Calculated properties

With hybrid DFT (HSE06), we obtain for SrGa2O(BO3)2 (R-3c) a calculated smallest direct gap of 5.75 eV. With hybrid DFT (HSE06), we obtain for Ag$_{2}$O$_{3}$ (disilver trioxide) (Fdd2, No. 43) a calculated smallest direct gap of 1.96 eV and a calculated energy gap including spin-orbit interaction of 1.71 eV. With hybrid DFT (HSE06), we obtain for Cd$_{2}$CaO$_{3}$ (Cmcm, No. 63) a calculated smallest direct gap of 2.75 eV. With hybrid DFT (HSE06), we obtain for Ga$_{2}$MgSiN$_{4}$ (I$\bar{4}$2m, No. 121) a calculated smallest direct gap of 4.42 eV. With hybrid DFT (HSE06), we obtain for C$_{4}$H$_{6}$N$_{10}$ (P2$_{1}$/c, No. 14) a calculated smallest direct gap of 5.39 eV, a density of 1.27 g/cc and an energy relative to competing phases of 126 meV/atom. With HSE06+D3, we obtain for ZnHg$_{4}$Te$_{5}$ (R3m, No. 160) a calculated smallest direct gap of 0.34 eV, a density of 7.75 g/cc and an energy relative to competing phases of 12 meV/atom. With hybrid DFT (HSE06), we obtain for Hf2ZrN4 (Cmcm) a calculated smallest direct gap of 1.00 eV. Calculations on chalcopyrite copper gallium disulfide with hybrid DFT (HSE06) yield a calculated smallest direct gap of 2.15 eV and a calculated energy gap including spin-orbit interaction of 2.14 eV. Experiment gives it a band gap of 2.5 eV (chalcopyrite, 298 K, direct) and a band gap of 2.43 eV (chalcopyrite, 300 K). Calculations on NiRaO$_{2}$ (Cmcm, No. 63) with r2SCAN+U yield a calculated smallest direct gap of 1.81 eV. Calculations on Ca3AlSb3 (Pnma) with hybrid DFT (HSE06) yield a calculated smallest direct gap of 0.81 eV. In experiments on it, the band gap is 0.65 eV. Calculations on tetragonal thallium monosulfide (I4/mcm, No. 140) with hybrid DFT (HSE06) yield a calculated smallest direct gap of 1.49 eV. Experimentally, TlS (α-NaFeO2 type, R-3m) has an optical gap of 1.0 eV (normal conditions, approximate, optical absorption). Calculations on trirutile zinc tantalate with hybrid DFT (HSE06) yield a calculated smallest direct gap of 4.51 eV, a calculated energy gap including spin-orbit interaction of 4.51 eV, a density of 8.40 g/cc and an energy relative to competing phases of 5 meV/atom. In the lab, ZnTa2O6 (Pbcn) shows a band gap of 4.36 eV. With HSE06+D3, we obtain for Er3Ga5O12 (Ia-3d) (remark: 4f levels left out) a calculated smallest direct gap of 5.47 eV and a calculated energy gap including spin-orbit interaction of 5.46 eV. With HSE06+D3, we obtain for SbAsSe$_{3}$ (Pnma, No. 62) a calculated smallest direct gap of 0.96 eV, a density of 5.95 g/cc and an energy relative to competing phases of 19 meV/atom. With hybrid DFT (HSE06), we obtain for ZnSnSbAs (Cc) a calculated smallest direct gap of 0.52 eV. Calculations on Cd$_{3}$Mg$_{2}$TeS$_{4}$ (Cm, No. 8) with hybrid DFT (HSE06) yield a calculated smallest direct gap of 1.88 eV. With r2SCANh, we obtain for Sr3CdO4 (Pm-3m) a calculated smallest direct gap of 2.01 eV, a calculated energy gap including spin-orbit interaction of 1.85 eV, a density of 5.69 g/cc and an energy relative to competing phases of 41 meV/atom. With hybrid DFT (HSE06), we obtain for MgCaS$_{2}$ (R$\bar{3}$m, No. 166) a calculated smallest direct gap of 4.68 eV, a density of 2.63 g/cc and an energy relative to competing phases of 30 meV/atom. Calculations on Tl$_{2}$Se$_{2}$S (Cmc2$_{1}$, No. 36) with hybrid DFT (HSE06) yield a calculated smallest direct gap of 1.17 eV. Calculations on CdInSbTe (R3m) with HSE06+D3 yield a calculated smallest direct gap of 1.00 eV, a calculated energy gap including spin-orbit interaction of 0.74 eV, a density of 5.91 g/cc and an energy relative to competing phases of 21 meV/atom. Calculations on CuBTeSe (Cc, No. 9) with hybrid DFT (HSE06) yield a calculated smallest direct gap of 1.97 eV and a calculated energy gap including spin-orbit interaction of 1.89 eV. Calculations on In$_{4}$Sc$_{2}$O$_{9}$ (P$\bar{3}$c1, No. 165) with hybrid DFT (HSE06) yield a calculated smallest direct gap of 4.13 eV and a calculated energy gap including spin-orbit interaction of 4.01 eV. Calculations on TaBr$_{4}$Cl (P$\bar{1}$, No. 2) with hybrid DFT (HSE06) yield a calculated smallest direct gap of 3.17 eV. With hybrid DFT (HSE06), we obtain for AlIn$_{3}$P$_{4}$ (P$\bar{4}$3m, No. 215) a calculated smallest direct gap of 2.07 eV and a calculated energy gap including spin-orbit interaction of 2.04 eV. As measured, AlIn3P4 (alloy, P63mc) has a band gap of 2.05 eV (nanostructure, 300 K, cathodoluminescence).